{"compound": "As3SeCl", "space_group": "P31m, no. 157", "method": "r2SCAN+rVV10", "energy of formation [eV/atom]": -0.3}
{"compound": "CaMn2Ga2", "space_group": "C2/m", "method": "r²SCAN", "energy of formation [eV/atom]": -0.3}
{"compound": "L12 Pt3Tm", "method": "r²SCAN", "energy of formation [eV/atom]": -1.2, "measured": "formation enthalpy = -364.4 kJ/mol (powder, direct synthesis calorimetry)"}
{"compound": "potassium titanium chloride KTi3Cl6", "space_group": "P-31m, no. 162", "method": "r2SCANh", "energy of formation [eV/atom]": -1.8}
{"compound": "Pd3SeS3Cl2", "space_group": "Cm, no. 8", "method": "r²SCAN", "energy of formation [eV/atom]": -0.4}
{"compound": "nickel molybdenum oxide NiMo2O6", "space_group": "P21212, no. 18", "method": "HSE", "energy of formation [eV/atom]": -1.8}
{"compound": "zirconium beryllium boride ZrBeB4", "space_group": "Cmmm, no. 65", "method": "r²SCAN", "energy of formation [eV/atom]": -0.5}
{"compound": "CsNiPdF5", "space_group": "Imma", "method": "r2SCAN+U", "energy of formation [eV/atom]": -2.2}
{"compound": "rubidium iron oxide Rb4Fe5O10", "space_group": "I-4, no. 82", "method": "r2SCAN+U", "energy of formation [eV/atom]": -1.6}
{"compound": "NaY2InSe4", "space_group": "C2/m", "method": "r2SCAN+rVV10", "energy of formation [eV/atom]": -1.7}
{"compound": "ZrNaAsS", "space_group": "R3m, no. 160", "method": "HSE", "energy of formation [eV/atom]": -1.3}
{"compound": "intermetallic Ta2RhIrSn2", "space_group": "I-42d, no. 122", "method": "r²SCAN", "energy of formation [eV/atom]": -0.6}
{"compound": "gadolinium manganese iodide Gd2Mn2I", "space_group": "P63/mmc, no. 194", "method": "r2SCAN+rVV10", "energy of formation [eV/atom]": -0.5}
{"compound": "spinel MgV2O4", "space_group": "Fd-3m", "method": "r2SCAN+rVV10", "energy of formation [eV/atom]": -2.8}
{"compound": "rubidium metaarsenite (RbAsO2)", "space_group": "Pbcm, no. 57", "method": "r²SCAN", "energy of formation [eV/atom]": -1.6}
{"compound": "MgCr2MoO6", "space_group": "R3", "method": "r2SCAN+rVV10", "energy of formation [eV/atom]": -2.4}